Calculated properties

crystal  symmetry  case  experiment  method  remark  highest phonon wavenumber at q = 0 (without LO–TO splitting) [1/cm]
cubic Cs$_{2}$AgBiBr$_{6}$  -  -  highest zone-centre phonon = 177 cm⁻¹ (by Raman spectroscopy, on a single crystal)  DFT (r2SCAN)  without LO-TO splitting  174
trigonal SrRu$_{2}$O$_{6}$  P-31m  +1.6% biaxial strain in the (10-10) plane, other dimensions held  unstrained SrRu2O6 (layered hexagonal, Ru honeycomb, P-31m): highest zone-centre phonon = 632.5 cm⁻¹ (powder, 300 K, polarized Raman)  PET-MAD-S 1.6 (machine-learned potential)  without LO-TO splitting  647
trigonal ZrNb$_{2}$WS$_{8}$  P3m1  -  -  r²SCAN+D3(BJ)  without LO-TO splitting  417
tetragonal TiVPd$_{2}$Si$_{4}$  P4/mmm  -  -  hybrid DFT (HSE06)  without LO-TO splitting  361